Calculated properties

compound & symmetry & case & measured & functional & result \\
\hline
orthorhombic Ge₂Si & Imm2 & - & - & PBEsol & a 3.965 Å; cell length b 11.87 Å; c 5.590 Å; ρ 4.375 g/cm^3; mean distance to the closest neighbouring atom 2.413 Å; minimum Si–neighbor distance d_min 2.405 Å \\
monoclinic AgMo₃ & P2/m & +1.5% uniaxial deformation along [100] & - & LDA & a 5.366 Å; cell length b 4.330 Å; c 5.466 Å; ρ 10.74 g/cm^3; mean distance to the closest neighbouring atom 2.604 Å; shortest Mo–X distance (X in the first shell) 2.529 Å \\
ZrGeO4 & I-4m2 & +1.5% biaxial strain in the (110) plane & - & LDA & a 3.783 Å; c 10.35 Å; ρ 5.109 g/cm^3; mean distance to the closest neighbouring atom 1.927 Å; shortest Zr–X distance (X in the first shell) 2.016 Å; maximum distance from Zr to its first-shell neighbors 2.182 Å \\
hexagonal SiGe & P6̄m2 & - & - & PBEsol & a 3.910 Å; c 12.83 Å; ρ 3.939 g/cm^3; mean distance to the closest neighbouring atom 2.386 Å \\
monoclinic SnGe₂Si₃N₈ & Pm & (001) in-plane biaxial strain of +1.2% & - & PBEsol & a 7.948 Å; cell length b 3.080 Å; c 7.985 Å; ρ 4.507 g/cm^3; mean distance to the closest neighbouring atom 1.781 Å; shortest N–X distance (X in the first shell) 1.691 Å \\
FeB-type titanium monosilicide & Pnma & (001) in-plane biaxial strain of +2.4% & TiSi (Pnma): a = 6.55, b = 3.64, c = 4.99 Å (published cell of synthetic TiSi, on the paper's own axes); unstrained TiSi (orthorhombic, Pnma): density 4.34 g/cm³ (printed as specific gravity) & r2SCAN & a 6.666 Å; cell length b 3.720 Å; c 4.933 Å; ρ 4.123 g/cm^3; mean distance to the closest neighbouring atom 2.492 Å; shortest Ti–X distance (X in the first shell) 2.564 Å \\
GeSi3O8 & C2 & +2% biaxial strain in the (001) plane & - & PBEsol & a 7.222 Å; cell length b 7.214 Å; c 6.983 Å; ρ 2.601 g/cm^3; mean distance to the closest neighbouring atom 1.644 Å; shortest O–X distance (X in the first shell) 1.629 Å \\
monoclinic Co₃Ho₃As₅ & C2/m & - & - & PBE & a 18.63 Å; cell length b 5.633 Å; c 8.783 Å; β (conventional cell) 117.9 deg \\